DFT results

With r²SCAN, we obtain for Nb6MoPd in Cmmm an a-axis length of 6.487 Å, a lattice parameter b of 12.96 Å, a cell length c of 3.287 Å, a mass density of 9.128 g/cc, an average nearest-neighbor distance of 2.802 Å and a minimum first-shell distance around Nb of 2.783 Å.

With HSE12s, we obtain for Rb3CrTe4 in I-43m, No. 217 a calculated E_gap of 0.00 eV.

With OFR2, we obtain for ZrCo2 in Fd-3m, No. 227 a calculated E_gap of 0.00 eV.

Calculations on La6InGe2 in P-62m with HSE yield a calculated E_gap of 0.00 eV.

Calculations on TiAuF6 in Fm-3m with PET-MAD-S 1.6 (machine-learned potential) yield an elastic stiffness constant C11 of -135.5 GPa, an elastic stiffness constant C12 of 174.8 GPa and an elastic stiffness constant C44 of -3.50 GPa.

With PET-OMat-S (machine-learned potential), we obtain for NaMnO2 in P2/c (+1.5% uniaxial strain along [001]) an average volume per atom of 11.5 Å^3/atom. Experimentally, unstrained NaMnO2 (C2/m) has a volume of 10.70 Å³/atom (diffraction).

Calculations on Mg2Mn2S3Se in R3m with GGA-PBEsol (remark: not the ground state) yield a magnetization M of 1.25 μ_B/atom.

Calculations on Ca2MoSeO8 in I-4, No. 82 (+5.4% shear strain between [110] and [001]) with GGA-PBEsol yield a strain energy of 4.067 meV atom⁻¹ and a shear stress component of 1.911 GPa.

With PET-OMat-S (machine-learned potential), we obtain for Mn4BC in P4/mbm, No. 127 an elastic stiffness constant C11 of 117.9 GPa, an elastic stiffness constant C12 of 424.1 GPa, an elastic stiffness constant C13 of 156.5 GPa, an elastic stiffness constant C33 of 337.7 GPa and an elastic stiffness constant C44 of 45.97 GPa.

With LDA, we obtain for NbCo3B2 in P6/mmm, No. 191 a formation enthalpy of -0.52 eV/atom.

With GGA-PBEsol, we obtain for GaAl3N2P2 in P3m1 (+1.5% biaxial strain in the (11-20) plane, other dimensions held) a strain energy of 5.858 meV atom⁻¹ and an average in-plane stress (tensile positive) of 4.035 GPa.

With LDA, we obtain for CsCa2BiO5 in Immm, No. 71 (remark: doubtful: it includes the strain energy of another functional's geometry) a formation enthalpy of -2.09 eV/atom.

Calculations on Ru5Ir in Cmmm with PET-OMat-S (machine-learned potential) yield a formation enthalpy of 0.05 eV/atom.

Calculations on Co2AgNi5 in P2, No. 3 (+1.5% biaxial strain in the (001) plane) with MS-B86bl yield a density of electronic states g(E) within roughly 0.2 eV on either side of the Fermi level of 0.831 states/eV per atom, a spin polarization near the Fermi level of -64.13 % and a highest spin moment of any atom of 1.937 Bohr magnetons.

With GGA-PBEsol, we obtain for ZrCo7 in P-6m2, No. 187 (on the lattice of TiCo7) a magnetization M of 0.99 μ_B/atom.

Calculations on TiSn2S6 in R-3, No. 148 with PBEsol+DMFT yield a calculated E_gap of 0.40 eV.

Calculations on PbBi2HfO6 in R3, No. 146 (on the lattice of CaBi2HfO6) with r²SCAN yield a calculated direct band gap of 2.701 eV.

Calculations on Hf2Si in I4/mcm (-3% uniaxial strain along [100]) with OFR2 yield an average volume per atom of 17.9 Å^3/atom.

With r²SCAN, we obtain for Rb2KAg3Sb2 in R-3m (-1% biaxial strain in the (10-10) plane) a strain energy of 0.580 meV atom⁻¹ and an average in-plane stress (tensile positive) of -0.276 GPa.

With GGA-PBEsol, we obtain for SrLiSb in P63/mmc, No. 194 a mass density of 4.403 g/cc, an average nearest-neighbor distance of 2.983 Å, an a-axis length of 4.767 Å, a cell length c of 8.291 Å and a mean bond length between the Sb site and its 3 nearest neighbours of 2.752 Å.

Calculations on AuAgF6 in P312, No. 149 with SevenNet-0 (machine-learned potential) yield an elastic stiffness constant C44 of 9.56 GPa, a ν (Hill average) of 0.380, a speed of sound (longitudinal, polycrystalline) of 2.563 km s⁻¹, an aggregate shear-wave velocity VS of 1.129 km s⁻¹ and a Debye temperature ΘD from the average sound velocity of 153.7 K.

Calculations on NaZrPO5 in C2/c with HSE06+BSE yield an optical transition energy (median) of 9.020 eV.

With HSE, we obtain for YLuAu2In4 in Amm2, No. 38 a calculated E_gap of 0.00 eV.

With GGA-PBEsol, we obtain for Pb7S5Se2 in R-3m (at 6 GPa) a calculated E_gap of 0.00 eV.

Calculations on CrNiAl2 in P4/mmm, No. 123 with LDA (remark: doubtful: it includes the strain energy of another functional's geometry) yield a formation enthalpy of -0.27 eV/atom.

With GGA-PBEsol, we obtain for La3LuIn4 in P4/mmm, No. 123 an average volume per atom of 28.0 Å^3/atom.

With LDA, we obtain for RuBiO3 in Pm-3m, No. 221 a calculated E_gap of 0.00 eV.

With PBEsol+DMFT, we obtain for NiAgB2F8 in P-3m1, No. 164 (on the lattice of PdAgB2F8) a long-time d-shell moment in the paramagnet (maximum over sites) of 0.993 Bohr magnetons and a largest instantaneous d-shell magnetic moment of 1.002 Bohr magnetons.

Calculations on Cr2Ru in Fd-3m, No. 227 with MN12-SX yield a calculated E_gap of 0.00 eV.

Calculations on LaAu2Li2 in I4/mmm, No. 139 (-0.8% biaxial strain in the (001) plane) with GGA-PBEsol yield a density of electronic states g(E) within roughly 0.2 eV on either side of the Fermi level of 0.478 states/eV per atom, a strain energy of 0.752 meV atom⁻¹ and an average in-plane stress (tensile positive) of -0.762 GPa.

Calculations on C2P2O6S2 in C2/c, No. 15 (at 6 GPa) with mBEEF yield a directionally averaged hole effective mass (harmonic mean) of 1.021 m₀.

With N12, we obtain for LaCuAl4Ge2 in R-3m, No. 166 (remark: doubtful: it includes the strain energy of another functional's geometry) a formation enthalpy of -0.31 eV/atom.